Computed values

At the r2SCAN shifted to the HSE06 gap level, Li3CuB3O7 (P-1, triclinic) shows an index of refraction at 27° to the a-axis for a wavelength of 589 nm of 1.52, a refractive index for 589 nm light polarised at an angle of 22° to the b-axis of 1.68 and a 589 nm refractive index for polarization 19° off the c-axis of 1.69.

In the lab, WSe2 (P63/mmc) shows a refractive index of 3.99 (at 1550 nm, in the basal plane, spectroscopic ellipsometry) and a refractive index of 4.5. According to r2SCAN+rVV10 shifted to the HSE06 gap, WSe2 (P63mc, hexagonal) has an ordinary index n_o at 589 nm (E ⊥ c) of 4.61 and a refractive index n_c at 589 nm of 3.19.

According to r2SCAN+rVV10 shifted to the HSE06 gap, H2Te2S4 (P1) has a 589 nm refractive index for polarization 19° off the c-axis of 2.68, an index of refraction at 27° to the a-axis for a wavelength of 589 nm of 3.48 and a refractive index for 589 nm light polarised at an angle of 27° to the b-axis of 3.72.

At the r2SCAN+U shifted to the HSE06 gap level, Fe8SiO12 (P21/m, monoclinic) shows a b-axis refractive index at 589 nm of 1.38, an index of refraction at 43° to the a-axis for a wavelength of 589 nm of 2.36 and a 589 nm refractive index for polarization 43° off the c-axis of 2.78.

According to r2SCAN+rVV10 shifted to the HSE06 gap, AgPdCl6 (C2/c, monoclinic) has a 589 nm refractive index for polarization 25° off the c-axis of 2.49, an index of refraction at 28° to the a-axis for a wavelength of 589 nm of 2.70 and a b-axis refractive index at 589 nm of 3.06.

According to r2SCAN+rVV10 shifted to the HSE06 gap, C14H18BrNOS (P21) has a 589 nm refractive index for polarization 7° off the c-axis of 1.67, a b-axis refractive index at 589 nm of 1.73 and a principal refractive index at 589 nm (axis close to the bc-plane normal) of 1.89.

According to r2SCAN+rVV10 shifted to the HSE06 gap, C6H12N4OS (P-1, triclinic) has a refractive index for 589 nm light polarised at an angle of 34° to the b-axis of 1.57, an index of refraction at 51° to the a-axis for a wavelength of 589 nm of 1.80 and a 589 nm refractive index for polarization 33° off the c-axis of 2.37.

According to r2SCAN+rVV10 shifted to the HSE06 gap, Rb2Tl2PbBr6 (C2/m) has a 589 nm refractive index for polarization 32° off the c-axis of 1.99, an index of refraction at 52° to the a-axis for a wavelength of 589 nm of 2.05 and a b-axis refractive index at 589 nm of 2.06.

At the r2SCAN+rVV10 shifted to the HSE06 gap level, Ba2AgN (R3m) shows an ordinary index n_o at 589 nm (E ⊥ c) of 3.32 and a refractive index n_c at 589 nm of 4.55.

At the r2SCAN shifted to the HSE06 gap level, NaBiWMoO8 (I-4, tetragonal) shows an ordinary index n_o at 589 nm (E ⊥ c) of 2.30 and a refractive index n_c at 589 nm of 2.23.

At the r2SCAN shifted to the HSE06 gap level, TaP2O7 (P21, monoclinic) shows an index of refraction at 40° to the a-axis for a wavelength of 589 nm of 1.67, a b-axis refractive index at 589 nm of 2.03 and a 589 nm refractive index for polarization 23° off the c-axis of 2.21.

At the r2SCAN shifted to the HSE06 gap level, SrBiCuS3 (Cmcm) shows a real part of the refractive index for E ∥ a at 589 nm of 3.10, a b-axis refractive index at 589 nm of 2.94 and a refractive index n_c at 589 nm of 3.26.